Simulation summary

## CdInAlO4 in R3m, neutral O vacancy (site 2 of 4), 28-atom cell, from the pure elements
MACE-MPA-0 (machine-learned potential) results
formation enthalpy: 4.37 eV

## NbSnSe4 in P2/m
PBE+D3(BJ) results
computed band gap: 0.00 eV

## TaSi5C6 in P3m1, Ga_Si center (site 4 of 5), 1-in-20 replacement
GGA-PBEsol results
a-axis length: 3.130 angstrom
c: 15.63 angstrom
average of the 4 shortest interatomic distances from the doping site: 1.996 angstrom
relative variation of the volume per atom: 0.780 %

## ScAgP2S6 in P-31c, Hf_Sc center, 1-in-4 replacement
PBE+D3(BJ) results
remark: doubtful
ΔE_sub: 1.63 eV

## MoPt2Si3 in Pmc21, neutral Pt vacancy (5-fold site), 24-atom cell
optB88-vdW results
DOS near EF (about ±0.4 eV): 0.220 states/eV per atom

## Ga2Te2S in Cc
GGA-PBE results
mean separation ⟨d⟩ between sulfur and its 2 closest neighbors: 2.369 angstrom
mean separation ⟨d⟩ between tellurium and its 2 closest neighbors: 2.631 angstrom

## ZrVS4 in P-6m2, P_S center (next to 3 Zr), +1% biaxial strain in the (0001) plane, 1/16 doping
HSE results
net magnetic moment of the simulation cell (spin only): 4.876 μ_B
max. atomic spin moment ms: 1.213 μ_B

## BN in P-6m2, nanosheet, 5L
HSE06@PBE results
computed direct band gap: 5.894 eV
measured: BN (hexagonal (layered), P63/mmc): smallest direct gap = 6.42 eV (film, 300 K, photocurrent excitation spectroscopy)

## Al2S3 in Cc, N_S center (site 3 of 3), 1-in-18 replacement
HSE results
computed E_gap (HOMO-LUMO): 1.861 eV
net magnetic moment of the simulation cell (spin only): 1 μ_B
max. atomic spin moment ms: 0.567 μ_B

## EuZn2PAs in P3m1
GGA-PBEsol results
formation enthalpy: -0.72 eV atom⁻¹

## CoNiCu in P3m1
GGA-PBEsol results
a-axis length: 2.463 angstrom
c: 6.100 angstrom

## ordered In0.5Ga0.5Sb in Cm
GGA-PBEsol results
a-axis length: 6.441 angstrom
lattice constant b: 5.653 angstrom
c: 10.91 angstrom

## monoclinic InGaO3 in C2/m
HSE results
computed band gap: 3.47 eV
measured: band gap = 3.3 eV (β-Ga2O3 type, approximate)

## Ca2Sn2SiGeO10 in C2
DFT-LDA results
formation enthalpy: -2.57 eV atom⁻¹

## rock salt PbSe in Fm-3m, neutral H_i center, 32 atoms per supercell
GGA-PBE results
max. displacement of host atoms: 0.272 angstrom

## TaNbO5 in P21/m
GGA-PBEsol results
min. internuclear distance: 1.799 angstrom

## BiSbS2I2 in Pmn21, sheet, 2 layers
PBE+D3 results
conduction-band effective mass: 0.26 m0

## CaAl2PbSi in P3m1, (11-20) surface, 8.7 Å film
PBE+D3(BJ) results
ionization potential: 3.69 eV

## LuOs2Si2 in I4/mmm, (100) surface, thickness t = 8.2 Å
r2SCAN+rVV10 results
remark: doubtful: it includes the strain energy of another functional's geometry
specific surface energy: 2.87 J m-2

## wurtzite SiGe in P63mc
PET-MAD-S 1.6 (machine-learned potential) results
arithmetic mean of the Voigt and Reuss shear moduli: 49.00 GPa
Young's modulus (Voigt–Reuss–Hill average): 122.1 GPa
C11: 151.2 GPa
C12: 52.68 GPa
C13: 33.57 GPa
C33: 179.7 GPa

## ordered W0.5Mo0.5Se2 in C2/m, nanosheet, 3L
HSE06@PBE results
computed direct band gap: 1.701 eV
measured: bulk W0.5Mo0.5Se2 (alloy, P63/mmc): smallest direct gap = 1.56 eV (optical absorption at room temperature)

## ordered W0.5Mo0.5Te2 in Cm, nanosheet, 2L
DFT-LDA results
computed band gap: 0.94 eV

## NbMo2 in P-3m1, (10-10) surface, thickness t = 7.7 Å
WC results
remark: doubtful: it includes the strain energy of another functional's geometry
specific surface energy: 3.15 J m-2

## BaTiSi3O9 in P-6c2, neutral Li_i center, 28 atoms per supercell
WC results
net magnetic moment of the simulation cell (spin only): 1 μ_B
max. atomic spin moment ms: 0.658 μ_B

## In3NAsSb in Cm
r²SCAN results
mean separation ⟨d⟩ between nitrogen and its 4 closest neighbors: 2.281 angstrom

## C in Fmmm, nanosheet, 3L
rev-vdW-DF2 results
energy of cleavage: 0.38 J m-2

## beta-Si3N4 in P6_3/m, (0001) surface, thickness t = 7.3 Å
PET-MAD-S 1.6 (machine-learned potential) results
specific surface energy: 3.00 J m-2
measured: Si3N4 (phase not stated): mean surface energy = 1.8 J/m² (clean powder surface)

## ordered Ga0.5Al0.5N in P3m1, S_N center (next to 1 Al and 3 Ga), -2% biaxial strain in the (0001) plane, 1/18 doping
PBE+D3(BJ) results
computed max. energy gap near EF: 2.697 eV
computed E_gap (HOMO-LUMO): 0.000 eV

## 2H-WTe2, nanosheet, 3L
rev-vdW-DF2 results
ionization potential: 4.85 eV

## TiSn2S6 in C2/m, nanosheet, 1L
PBE+D3(BJ) results
hole effective mass (harmonic mean over directions): 0.312 m0

## PtPdCu2 in C2/m, (010) surface, 5.5 Å film
EAM (force field) results
specific surface energy: 2.17 J m-2

## HgP4 in P21/c, (010) surface, 10.4 Å film
HSE06@PBE results
computed direct band gap: 1.061 eV